* hexagonal SrPt3AlSi in P-6m2: DFT-PBE D_calc 11.08 g/cc, energy relative to the most stable decomposition products 1 meV per atom, E_coh per atom 5.31 eV atom⁻¹, electronic DOS g(EF) 0.44 per eV per atom
* CsGaSe2-mC16 in C2/c: r2SCAN+rVV10 net magnetic moment μ 0.0 Bohr magnetons per atom
* orthorhombic HgCd2Br6 in C222: r2SCAN+rVV10 net magnetic moment μ 0.0 Bohr magnetons per atom
* cubic perovskite RbGeI3, temperature: 300: self-consistent phonons (a learned potential corrected by PBEsol, on DFT's structure as the potential relaxed it when warm) SCPH static-limit frequency of the lowest superlattice phonon at room temperature with a potential corrected to the PBEsol level -12 cm^-1, static frequency ω of the lowest-lying unit-cell-doubling phonon at room temperature by SCPH on a PBEsol-corrected potential -12 cm^-1, lowest optical phonon frequency at Γ in the static limit at room temperature from SCPH with a PBEsol-corrected interatomic potential 21 cm^-1, static SCPH frequency of the lowest Γ-point optical mode (when that mode is polar) at room temperature with a PBEsol-corrected potential 21 cm^-1, anharmonicity measure σ^A at room temperature (SCPH, structure relaxed with a PBEsol-corrected MLIP) 0.64, volume per atom at room temperature (SCPH, PBEsol-corrected ML potential) 40.85 Å^3/atom [experiment: volume 43.07 Å³/atom (diffraction)]
* orthorhombic Cu2GeS3 in Cmc21: DFT-HSE06 calculated band-gap energy 1.7 eV [experiment: Cu2GeS3 (Cc): band gap 1.59 eV (exciton photoluminescence)]
* hexagonal Zr2Br3Cl3 in P-62m: DFT-r2SCAN ion-clamped dielectric constant 8.50
* Ba2LuBiO6 in Fm-3m: DFT-HSE06 calculated band-gap energy 3.4 eV
* rhombohedral RbTlSb2Te4 in R-3m: r2SCAN+rVV10 (remark: without LO-TO splitting) maximum zone-center phonon frequency (no LO-TO splitting) 164 cm^-1
* monoclinic LiSCN in C2/m: DFT-r2SCAN ion-clamped dielectric constant 3.09
* monoclinic SiAs: r2SCAN, of the electrons alone birefringence magnitude 0.539, refractive index 3.080
* rhombohedral InGaTe2 in R3m: HSE06+D3 net magnetic moment μ 0.0 Bohr magnetons per atom
* cubic Pb2ScSbO6 in Fm-3m: DFT-HSE06 formation energy -1.9 eV atom⁻¹
* stibiocolumbite (NbSbO4): r2SCAN, of the electrons alone, at long wavelengths refractive index 2.374, birefringence magnitude 0.038 [experiment: refractive index 2.4588 (stibiocolumbite, at 589 nm, greatest principal value, natural mineral, may contain Ta)]
* LaRhIn2 in Cmcm: DFT-r2SCAN net magnetic moment μ 0.0 Bohr magnetons per atom
* cubic Ba2FeIO6 in Fm-3m: DFT-r2SCAN electron effective mass m* 3.41 m_e
* cubic Cd6PtO8 in Fm-3m: DFT-r2SCAN electron effective mass m* 0.22 m_e